First-principles data

Within DFT-r2SCAN, Ga₄Ti₂Zr (I4/mmm) is found to have a volume of 16.5 Å3/atom.
Within DFT-PBEsol, SnTi₆Zn (P6̄m2) is found to have a volume of 16.6 Å3/atom.
Within r²SCAN+rVV10, FePd₄ (I4/m) is found to have a volume of 14.3 Å3/atom.
Within DFT-r2SCAN, InRuSc (I4mm) is found to have a volume of 18.1 Å3/atom.
strontium magnesium tungstate (P2₁/c) was studied in DFT-r2SCAN, where its volume equals 12.4 Å3/atom.
Al₂CoFe₄ (R3̄m) was studied in DFT-r2SCAN, where its volume equals 11.9 Å3/atom.
LiMnF6 (R-3) was studied in r²SCAN+rVV10, where its volume equals 10.7 Å3/atom.
Within DFT-r2SCAN, Co₁₅Ge₁₆Mg₁₆Mn (I4̄2m) is found to have a volume of 15.3 Å3/atom.
Within DFT-HSE06, Cu₂HgS₃SnTe (Cm) is found to have a volume of 23.6 Å3/atom.
Within DFT-r2SCAN, Hf₆NO (R3̄) is found to have a volume of 17.2 Å3/atom.
Within DFT-r2SCAN, Cu₃LaNi₂ (P6/mmm) is found to have a volume of 14.7 Å3/atom.
C₂Mo₂Ti (C2/c) was studied in r²SCAN+rVV10, where its volume equals 11.6 Å3/atom.
Within r²SCAN+U, CaCo₂O₄ (Pmmn) is found to have a volume of 10.7 Å3/atom.
AgDyMg (P6̄2m) was studied in DFT-r2SCAN, where its volume equals 23.2 Å3/atom.
CTaV (P3m1) was studied in r²SCAN+rVV10, where its volume equals 12.3 Å3/atom.
Within r²SCAN+rVV10, Bi₈Ge₇NiSe₂₀ (P3m1) is found to have a volume of 25.7 Å3/atom.
Within DFT-r2SCAN, Hg₂Sn₃Sr₃ (Cmcm) is found to have a volume of 30.4 Å3/atom.
Within DFT-r2SCAN, Al₆FeRh₅ (Immm) is found to have a volume of 12.9 Å3/atom.
Within DFT-r2SCAN, Ba2ZnGe2O7 (P-421m) is found to have a volume of 16.2 Å3/atom.
In the lab, La2O3 (Ia-3) shows a volume of 18.62 Å³/atom (diffraction). Within r²SCAN+rVV10, hexagonal lanthanum(III) oxide (P3̄m1) is found to have a volume of 16.2 Å3/atom.
Within DFT-r2SCAN, NaO₈TmW₂ (P2/c) is found to have a volume of 12.2 Å3/atom.
Within DFT-HSE06, BaLa₄O₈Sr (Pmc2₁) is found to have a volume of 17.4 Å3/atom.
Within r²SCAN+rVV10, Pr12Si5Se28 (P1) is found to have a volume of 26.1 Å3/atom.
In the lab, CaZrO3 (Pm-3m) shows a volume of 12.99 Å³/atom (diffraction). cubic calcium zirconium oxide (Pm3̄m) (ISPIN = 1) was studied in DFT-r2SCAN, where its volume equals 13.9 Å3/atom.